Computed values

When Ir1 Mn1 Rh1 Sn1 (Pmmm) is calculated with WC (remark: not the ground state), the density of states within about 0.2 eV of the Fermi level is 0.652 states/eV per atom, the mean Fermi velocity is 3.131 10⁵ m/s, the spin polarisation near the Fermi level is 31.20 % and the largest spin moment on one atom is 3.620 μB.
When L21 TaCo2Al ((001)-plane biaxial strain: -2.25%) is calculated with M06-SX, the density of states within about 0.2 eV of the Fermi level is 0.119 states/eV per atom, the spin polarisation near the Fermi level is 84.73 % and the largest spin moment on one atom is 1.388 μB. When unstrained TaCo2Al (Fm-3m) is measured, the ordered moment is 0.75 μB (for Co).
We ran r2SCAN on C4 Hf1 Nb1 Ta2 (P2/m) and found that its density of states within about 0.2 eV of the Fermi level is 0.311 states/eV per atom.
When Ir3Si2 (P-3m1) is calculated with SCAN, the density of states within about 0.2 eV of the Fermi level is 0.186 states/eV per atom.
We ran HSE06 on Ni6AgSb (P-6m2) (on the lattice of Ni6InSb) and found that its density of states within about 0.2 eV of the Fermi level is 0.199 states/eV per atom, its spin polarisation near the Fermi level is -4.38 % and its largest spin moment on one atom is 0.820 μB.
When VPd7 (I4/mmm) (+2% uniaxial strain along [110]) is calculated with PBEsol, the density of states within about 0.2 eV of the Fermi level is 1.006 states/eV per atom, the energy relative to the unstrained cell is 3.698 meV/atom and the uniaxial stress, positive in tension is 4.051 GPa.
When Ru1 V2 (P-3m1) is calculated with SCAN, the density of states within about 0.2 eV of the Fermi level is 0.495 states/eV per atom.
We ran HSEsol+SOC on Ag2 Li1 Mg4 (R-3m) and found that its density of states within about 0.2 eV of the Fermi level is 0.331 states/eV per atom.
We ran HSE06 on gamma′-Ni3Al (Pm-3m) (+0.8% biaxial strain in the (001) plane) and found that its density of states within about 0.2 eV of the Fermi level is 0.221 states/eV per atom, its spin polarisation near the Fermi level is 19.78 %, its largest spin moment on one atom is 0.532 μB, its energy relative to the unstrained cell is 0.881 meV/atom and its mean in-plane stress, positive in tension is 1.633 GPa. When unstrained Ni3Al (cubic Cu3Au type (L1_2), Pm-3m) is measured, the ordered moment is 0.075 μB (for Ni, magnetisation).
When Li1 Se2 Y1 (P4/mmm) (at the lattice parameters of LiYS2) is calculated with vdW-DF3-opt1, the density of states within about 0.2 eV of the Fermi level is 0.123 states/eV per atom.
When Ce1 Fe1 Ge3 (I4mm) (+2% [001] uniaxial strain) is calculated with WC (remark: doubtful: the average over energy may be far from the value at the Fermi level itself, and can even change the other way), the density of states within about 0.2 eV of the Fermi level is 1.149 states/eV per atom.
We ran LDA on Ir1 Lu2 Ni3 (R-3m) and found that its density of states within about 0.2 eV of the Fermi level is 0.874 states/eV per atom.